Q: What does PBEsol give for Ca6SnSiO2 [P4/mmm, tetragonal] (+2.4% biaxial strain in the (110) plane, other dimensions held)?
A: The energy relative to the unstrained cell is 10.35 meV/atom and the mean in-plane stress, positive in tension is 3.250 GPa.

Task: estimate the HSE06+BSE result for RbLiGeF6 [P312, trigonal] (+3% biaxial strain in the (11-20) plane).
Answer: median energy of the optical transitions 13.80 eV

Task: estimate the PBEsol result for MnAu5 [Pmmn, orthorhombic] (+2.4% biaxial strain in the (100) plane).
Answer: calculated band gap 0.00 eV

Task: estimate the r2SCAN result for HfWO5 [Pm] (+1% biaxial strain in the (001) plane).
Answer: longest distance from Hf to its first shell of neighbours 2.216 Å and strain normal to the (001) plane -0.578 %

Task: estimate the PBEsol result for PdCuAsO [P4/nmm, tetragonal] (+1.5% biaxial strain in the (001) plane).
Answer: density of states within about 0.2 eV of the Fermi level 0.529 states/eV per atom, energy relative to the unstrained cell 4.095 meV/atom and mean in-plane stress, positive in tension 3.026 GPa

Task: estimate the BLYP result for TiTaFePt [F-43m] (on the lattice of TiTaFeCo).
Answer: density of states within about 0.2 eV of the Fermi level 1.151 states/eV per atom, mean Fermi velocity 3.377 10⁵ m/s, spin polarisation near the Fermi level 1.44 % and largest spin moment on one atom 1.397 μB

Q: What does r2SCAN give for Sr3Sc2O5Te [P4/mmm]?
A: The bulk modulus is 89 GPa.

Task: estimate the HSE06 result for AgBC4N4 [P-43m, cubic] (-1.6% uniaxial strain along [001]).
Answer: calculated smallest direct gap 6.131 eV, energy relative to the unstrained cell 0.119 meV/atom and uniaxial stress, positive in tension -0.099 GPa

Q: What does rVV10 give for AgF2 [Cmce] (+1.5% biaxial strain in the (010) plane)?
A: The density of states within about 0.2 eV of the Fermi level is 0.611 states/eV per atom, the energy relative to the unstrained cell is 2.521 meV/atom and the mean in-plane stress, positive in tension is 1.945 GPa.

Task: estimate the SOGGA11 result for Rb2Ge2PAs [P3m1, trigonal].
Answer: energy of formation -0.08 eV/atom

Q: What does HLE17 give for As2S2Se [R3m] (remark: doubtful)?
A: The hole mass (harmonic mean over directions) is 0.607 m_e.

Task: estimate the LDA result for AlGa3O6 [R3, rhombohedral] (+3% biaxial strain in the (0001) plane).
Answer: hole mass (harmonic mean over directions) 1.588 m_e

Q: What does Stillinger-Weber (force field) give for HgZn3Se2Te2 [R3m, rhombohedral]?
A: The elastic constant C44 is 23.40 GPa, the Poisson's ratio (Hill average) is 0.332, the longitudinal speed of sound in a polycrystal is 3.982 km/s, the transverse speed of sound in a polycrystal is 1.997 km/s and the elastic Debye temperature is 223.4 K.

Q: What does PET-OMAD-S (machine-learned potential) give for Al2Ga6P2Sb5As [Cm, monoclinic]?
A: The bulk modulus is 57 GPa.

Q: What does PET-MAD-S 1.6+D3(BJ) (machine-learned potential) give for C14H14N4O6 [P-1, triclinic]?
A: The volume is 8.7 Å³/atom.
In the lab, it shows a volume of 9.09 Å³/atom (100 K, diffraction).

Task: estimate the PBEsol result for V8W [I4/mmm, tetragonal].
Answer: lattice constant a 8.948 Å, lattice constant c 2.979 Å, density 8.235 g/cm³ and mean distance to the nearest neighbour 2.544 Å